First-principles data

With r2SCAN+SOC, we obtain for a neutral niobium vacancy (V_Nb) in HfTa2NbC4 (hafnium tantalum niobium carbide) (Pmm2) (32-atom cell, chemical potentials of the pure elements) (remark: doubtful: it includes the strain energy of another functional's geometry) a defect formation energy of 4.67 eV.
With HSE, we obtain for the neutral zinc self-interstitial (Zn_i) in Hg3Zn3Se4Te2 (Cm) (cell size N_atoms = 36) a computed widest gap near the Fermi level of 0.471 eV and a computed gap between filled and empty levels of 0.471 eV.
Calculations on intermetallic PdAg3 (P63/mmc) with r²SCAN yield an energy of formation of -0.07 eV per atom.
Calculations on NbCo4Al5 (P4/mmm) with MS1 (remark: doubtful: it includes the strain energy of another functional's geometry) yield an energy of formation of -0.60 eV per atom.
Calculations on Zr3Ni4Sb2As2 (Fmm2) with DD-r2SCANH yield a computed widest gap near the Fermi level of 0.791 eV and a computed gap between filled and empty levels of 0.791 eV.
With r²SCAN, we obtain for an intermetallic Ta3Ru2Al(1 1 0) slab (P4/mmm) (8.4 Å thick film) a work function of 4.53 eV.
With r²SCAN, we obtain for MgAu2Ga (P63/mmc) a lattice constant a of 4.384 Å and a lattice constant c of 8.684 Å. As measured, MgAu2Ga (P63/mmc) has a = 4.402, c = 8.54 Å (297 K, X-ray diffraction).
With r²SCAN, we obtain for intermetallic Ni3Ag5Au4In4 (P-43m) an energy of formation of -0.02 eV per atom.